Calculated properties

According to hybrid DFT (HSE06), the Ti-Cu-Pt compound Ti3CuPt2 (#123) has a calculated band gap of 0.00 eV.

According to AM05, the In-Cu-Ni-Sn compound InCu3Ni2Sn2 (#12) has a calculated band gap of 0.00 eV.

According to r²SCAN+D3(BJ), a 2D sheet of platinum tin vanadium selenide (PtSnV2Se8) (#12) (2L) has a calculated band gap of 0.00 eV.

At the hybrid DFT (HSE06) level, the (10-10) face of strontium platinum copper silicide (SrPt2CuSi2) (#164) (film 3.6 angstroms in thickness) shows a calculated band gap of 0.00 eV.

At the hybrid DFT (HSE06) level, the (100) face of barium yttrium nickel oxide (BaY2NiO5) (#71) (film 5.6 angstroms in thickness) (remark: not the ground state; doubtful: two programs disagree under PBEsol) shows a calculated band gap of 3.07 eV. As measured, bulk BaY2NiO5 (Immm) has a band gap of 2.3 eV (photoemission and inverse photoemission).

According to r²SCAN+rVV10, the Mg-Pd-Al compound Mg4PdAl (#97) has a calculated band gap of 0.00 eV.

According to DFT (PBEsol), the (010) face of ordered Si0.5Ge0.5 (#8) (hydrogen-terminated film, 3.9 Å thick) has a calculated band gap of 1.95 eV. Experimentally, Si0.5Ge0.5 (alloy, amorphous) has an optical gap of 1.43 eV (film, hydrogenated a-Si,Ge:H, about 50 at.% Ge, magnetron sputtered, Tauc plot).

According to hybrid DFT (HSE06), irarsite (IrAsS) (#198) has a calculated band gap of 2.44 eV.

According to sX-LDA, the (100) face of strontium cerium oxide (Sr2CeO4) (#55) (film 9.1 angstroms in thickness) has a calculated band gap of 3.07 eV.

At the HSEsol level, a (100) film of CaZn2GaAl (about 10 Å thick ({100} on the underlying tetragonal axes), with Cd for the outermost Al) shows a calculated band gap of 0.00 eV.

According to hybrid DFT (HSE06), the (110) surface of Ta2S3 (P21/m) (5.7 Å film) has a calculated band gap of 0.30 eV.

According to hybrid DFT (HSE06), the Ru-Co compound RuCo6 (#148) has a calculated band gap of 0.00 eV.

At the HSE12 level, the (0001) face of hcp Sn (film 10.7 angstroms in thickness) shows a calculated band gap of 0.00 eV. Experimentally, bulk Sn (α) has a band gap of 0.0 eV (0 K, direct).

At the HISS level, the (10-10) face of strontium ruthenium germanide (SrRuGe3) (#194) (film 10.6 angstroms in thickness) shows a calculated band gap of 0.00 eV.

According to DFT (r2SCAN), titanium tantalum aluminum nitride (TiTaAlN) (#187) has a calculated band gap of 0.00 eV.

According to DFT (r2SCAN), lutetium indium oxide (Lu6In2O) (#225) has a calculated band gap of 0.00 eV.

According to PBEsol+DMFT, the (001) face of hafnium chromium nitride (Hf2CrN3) (#71) (film 4.6 angstroms in thickness) has a calculated band gap of 0.00 eV.

According to hybrid DFT (HSE06), the (110) face of Nb-Pd-Au compound Nb5Pd4Au (#123) (film 5.9 angstroms in thickness) has a calculated band gap of 0.00 eV.

According to HISS+SOC, the (010) surface of LaInO3 (P21/m) (6.1 Å film) has a calculated band gap of 4.64 eV.

According to DFT (r2SCAN), the (100) face of strontium iridium copper oxide (Sr2IrCuO6) (#87) (film 5.3 angstroms in thickness) (remark: not the ground state; doubtful: the gap is so narrow that the bands may be crossed or inverted) has a calculated band gap of 0.05 eV.

According to MS-B86bl, barium copper antimonide (BaCu2Sb2) (#129) has a calculated band gap of 0.00 eV.

At the DFT (r2SCAN) level, the (100) face of Pt-Ag compound Pt6Ag5 (#12) (film 22.1 angstroms in thickness) shows a calculated band gap of 0.00 eV.

At the mBEEF level, Zr6SiGe5 (#5) shows a calculated band gap of 0.00 eV.

At the vdW-DF2 level, the Ir-Pt-Ni compound Ir3Pt2Ni (#2) shows a calculated band gap of 0.00 eV.

According to BLYP, the (110) face of silver aluminum oxide (AgAlO2) (#122) (film 5.2 angstroms in thickness) has a calculated band gap of 1.49 eV. In experiments on bulk AgAlO2 (orthorhombic β, Pna21), the band gap is 2.95 eV.

At the HISS+SOC level, Ge2SbTeSe2 (Pm) shows a calculated band gap of 0.00 eV.

According to PBEsol+DMFT, Hf2TiSi2 (P4/mbm) has a calculated band gap of 0.00 eV.

At the HSEsol level, the Sc-Pd-Al compound Sc2Pd3Al (#164) shows a calculated band gap of 0.00 eV.

According to hybrid DFT (HSE06), the (100) face of Ag-Zn compound Ag4Zn3 (#139) (film 4.6 angstroms in thickness) has a calculated band gap of 0.00 eV.

According to DFT-LDA, the Mg-Ta-Ru-Ir compound MgTaRuIr (#216) has a calculated band gap of 0.00 eV.

At the DFT (r2SCAN) level, the Ru-Pd-Pt compound RuPd5Pt3 (#44) shows a calculated band gap of 0.00 eV.

At the PBEsol+DMFT level, a 2D sheet of calcium manganese chloride (CaMnCl4) (#10) (2L) shows a calculated band gap of 5.32 eV.